* Li2IrIn in F-43m, cubic: r²SCAN V/N 15.4 Å^3/atom [measured: Li2IrIn (Fm-3m): volume 17.01 Å³/atom (diffraction)]
* Hf3Te2SeH3I3 in Cm: rVV10 V/N 22.7 Å^3/atom
* Sr4CaO5 in I4/m: rigid-ion Morse (force field) incompressibility 82 GPa
* BaSrAgAuO4 in P-1, triclinic: r2SCAN+D4 (remark: doubtful) ε(0) 15.6
* dolomite CaMgC2O6 in R-3, +1% uniaxial strain along [0001]: r²SCAN mean lateral strain ε_lat -0.218 %
* Mg2ZnSeTe2 in I-4m2, tetragonal: PET-MAD-S 1.6 (machine-learned potential) V/N 29.4 Å^3/atom
* Cs2LiAg3F6 in C2, monoclinic: MS0 (remark: doubtful) orientationally averaged effective hole mass (harmonic average) 3.392 m_0
* HfMo3N4 in Pm-3m: PET-OMat-S (machine-learned potential) lowest Γ-point phonon frequency excluding acoustic modes (imaginary reported as negative) -341.5 1/cm